Calculated properties

1. Au<sub>2</sub>Ga<sub>2</sub>SSe<sub>3</sub> (C2): HSEsol theoretical lowest direct band-gap energy E<sub>dir</sub> 1.155 eV, hole conductivity effective mass (directional harmonic mean) 0.306 m_0
2. Ag<sub>2</sub>CdSiS<sub>3</sub>Te (Cm): mTASK theoretical lowest direct band-gap energy E<sub>dir</sub> 2.214 eV
3. Mn2FeAl3 (P4/mmm): r2SCAN (remark: doubtful: it relaxed to a cell whose proportions differ from the given one's by over 8%) C<sub>13</sub> 57.69 GPa, C<sub>33</sub> 40.75 GPa, C<sub>44</sub> 129.6 GPa, maximum local spin moment 2.801 μ_B, Poisson's ratio (Hill) 0.141, longitudinal sound velocity v<sub>l</sub> (polycrystalline) 5.425 km s⁻¹
4. Li2SrI4 (C2/m), on the lattice of Li2CaI4: PBEsol theoretical lowest direct band-gap energy E<sub>dir</sub> 3.950 eV
5. manganese hafnium fluoride (MnHfF<sub>6</sub>) (R-3): PBEsol ΔH<sub>f</sub> -3.21 eV/atom
6. perovskite KZnF<sub>3</sub> (Pm-3m), +1.5% (001) biaxial strain: DD-RSH-CAM theoretical band gap 10.41 eV
7. chalcopyrite MgSiAs<sub>2</sub> (I-42d), +3% (001) biaxial strain: r2SCAN+D3(BJ) mean atomic volume 23.3 A^3/atom
8. zinc titanium fluoride (ZnTiF<sub>6</sub>) (Fm-3m), -3% (001) biaxial strain: PBEsol strain energy 20.65 meV per atom, mean biaxial stress (tension positive) -8.271 GPa
9. copper gallium sulfide (Cu<sub>3</sub>GaS<sub>4</sub>) (I-42m): PBEsol frequency of the lowest Γ-point optical mode (negative values denote imaginary frequencies) 94.67 cm-1, phonon resistivity ρ<sub>ph</sub> perpendicular to c at room temperature 25.52 μΩ·cm, e-ph resistivity at room temperature (I ∥ c) 25.30 μΩ·cm, dimensionless electron–phonon coupling λ<sub>el</sub>-ph 0.355, conduction-electron mean free path at room temperature 6.607 nm
10. Ca<sub>3</sub>In<sub>3</sub>S<sub>3</sub>I<sub>2</sub>Cl (Cm): rVV10 mean atomic volume 30.9 A^3/atom
11. tin indium telluride (SnIn<sub>2</sub>Te<sub>4</sub>) (R-3m): r2SCAN+rVV10 mean atomic volume 31.6 A^3/atom
12. Na3TaO4 (C2/m): BLYP (remark: doubtful) hole conductivity effective mass (directional harmonic mean) 1.611 m_0
13. YAg2Zn2 (I4/mmm): HSE06 (remark: without LO-TO splitting) highest-frequency Γ mode without LO–TO splitting 223 cm-1
14. calcium cobalt platinum oxide (CaCoPtO<sub>6</sub>) (P312), in the CaIrPtO<sub>6</sub> lattice: PBEsol frequency of the lowest Γ-point optical mode (negative values denote imaginary frequencies) 145.1 cm-1
15. TaRhCoZn (I-4m2), at 20 GPa: PBEsol mean atomic volume 12.5 A^3/atom
16. intermetallic LaNiBi (P6<sub>3</sub>/mmc): HSE06 ΔH<sub>f</sub> -0.80 eV/atom
17. Cd<sub>2</sub>SnGeAs<sub>4</sub> (I-42m): PBEsol mean atomic volume 26.5 A^3/atom
18. K<sub>4</sub>PdP<sub>2</sub>S<sub>8</sub> (P-1): HSE06 theoretical lowest direct band-gap energy E<sub>dir</sub> 2.929 eV
19. B<sub>3</sub>P<sub>2</sub>Sb (P3m1), -1% (0001) biaxial strain: PET-OMat-S (machine-learned potential) mean atomic volume 13.7 A^3/atom
20. alpha-Bi<sub>2</sub>O<sub>3</sub>, +0.8% (001) biaxial strain: r2SCAN mean atomic volume 16.9 A^3/atom [observed: unstrained Bi2O3 (P21/c): volume = 16.51 Å³/atom (diffraction)]
21. intermetallic BaMgHg<sub>2</sub>Al<sub>2</sub> (P-3m1), in the BaMgAu<sub>2</sub>Al<sub>2</sub> lattice: PBEsol theoretical band gap 0.00 eV
22. Sr2PtCuP2 (Amm2): r2SCAN (remark: doubtful) density of states within about 0.4 eV of the Fermi energy 0.252 states/eV per atom
23. thallium silver selenide (TlAgSe) (P4/nmm): HSE06 ΔH<sub>f</sub> -0.32 eV/atom [observed: TlAgSe (phase not stated): formation enthalpy = -74.3 kJ/mol (298 K, EMF)]
24. lanthanum iron germanide (LaFe<sub>2</sub>Ge<sub>2</sub>) (I4/mmm): r2SCAN (remark: without LO-TO splitting) highest-frequency Γ mode without LO–TO splitting 317 cm-1
25. NaLiZrF6 (P312): PBEsol static ε<sub>r</sub> 7.0
26. Sb<sub>4</sub>S<sub>3</sub>SeTe<sub>2</sub> (R3m), sheared by +3.6% between the [11-20] and [1-100] axes: PET-MAD-S 1.6+D3(BJ) (machine-learned potential) (remark: without LO-TO splitting) highest-frequency Γ mode without LO–TO splitting 266 cm-1
27. intermetallic CaMgGa<sub>2</sub>Al (F222): PBEsol mean atomic volume 20.5 A^3/atom
28. intermetallic LiZr<sub>3</sub> (Cmcm): PBEsol intrinsic resistivity at 300 K 86.5 μΩ·cm
29. 3R-GaSe: r2SCAN+D3(BJ) unit cell dimension a 3.755 Å, cell parameter along the c axis 24.08 Å, density 5.038 g/cm^3, mean nearest-neighbour distance 2.443 Å [observed: a = 3.755, c = 23.91 Å (γ (3R)); GaSe (hexagonal): density = 5.03 g/cm³ (300 K)]
30. TiPtSSe<sub>3</sub> (P3m1), in the ZrPtSSe<sub>3</sub> lattice: MS1 theoretical band gap 0.18 eV
31. hafnium vanadium molybdenum oxide (HfV<sub>2</sub>MoO<sub>6</sub>) (R3): MS-PBEl total magnetic moment per atom 0.21 μ_B/atom
32. Ga<sub>2</sub>AlP<sub>2</sub>Sb (Cm): PBEsol (remark: doubtful) mean electronic dielectric constant ε<sub>∞</sub> 12.02, isotropically averaged refractive index n(λ → ∞) 3.466